[PBE+D3(BJ)] NbW3Se5Te3 (space group Cm), +1% biaxial strain in the (100) plane: volume = 22.0 Å3/atom
[rVV10] SnSSe (space group P21/m), +1.6% biaxial strain in the (100) plane: volume = 25.7 Å3/atom
[DFT-LDA] Hf2ZrTi2N5 (space group R3m), +0.75% biaxial strain in the (0001) plane: volume = 10.5 Å3/atom
[DFT-LDA] V2AlC MAX phase (space group P63/mmc), +2% uniaxial strain along [0001]: volume = 11.6 Å3/atom
[DFT (PBEsol)] Fe2Co2PdNi3 (space group Pmm2): volume = 11.2 Å3/atom
[DFT (PBEsol)] SnWO5 (space group Pmn21), -4.5% biaxial strain in the (010) plane: volume = 13.1 Å3/atom
[GFN1-xTB (tight binding)] InAs, -3% biaxial strain in the (001) plane: volume = 27.6 Å3/atom [lab value: unstrained InAs (F-43m): volume = 27.79 Å³/atom (diffraction)]
[PET-OMAD-S (machine-learned potential)] ZrTa7C8 (space group P2/m): volume = 11.1 Å3/atom
[DFT (PBE)] AgCu3InBi (space group P-6m2): volume = 18.5 Å3/atom
[DFT-LDA] K5NaSe3 (space group P-62m): volume = 33.2 Å3/atom
[rev-vdW-DF2] TiPtSe2Te2 (space group P-3m1), at 2 GPa: volume = 23.1 Å3/atom
[CHGNet 0.3.0 (machine-learned potential)] La2CoHfO6 (space group Fm-3m) (remark: not the ground state): volume = 13.2 Å3/atom